GaSe (#187) by DD-RSH-CAM with spin-orbit coupling → calculated VBM–CBM gap 2.18 eV [experimental value: band gap 2.01 eV (hexagonal layered, 300 K, photoluminescence)]
Pd3Au2Cd (#12) by DFT (r2SCAN) → calculated VBM–CBM gap 0.00 eV
cinnabar (HgS) (P3121) by hybrid DFT (HSE06) → calculated VBM–CBM gap 2.21 eV [experimental value: band gap 2.0 eV]
Y2TeSe2 (#71) by HSE06+D3 → calculated VBM–CBM gap 1.94 eV